When SiSSe in Ima2 (under an applied pressure of 2 GPa) is calculated with r2SCAN+D3(BJ), the calculated Eg (direct) is 2.690 eV.

Experiment gives AlN (F-43m) a smallest direct gap of 5.93 eV (film, spectroscopic ellipsometry). When AlN in Fm-3m (-3.6% biaxial strain in the (001) plane, other dimensions held) is calculated with HISS, the calculated Eg (direct) is 9.418 eV.

When InSnRbBr4Cl2 in C2 (-2.4% (001) biaxial strain, out-of-plane dimension fixed) is calculated with r2SCANh, the calculated Eg (direct) is 3.297 eV.

When HP1-SiS2 (under uniaxial strain of +1.6% in the [010] direction) is calculated with HSE06+D3, the calculated Eg (direct) is 4.584 eV.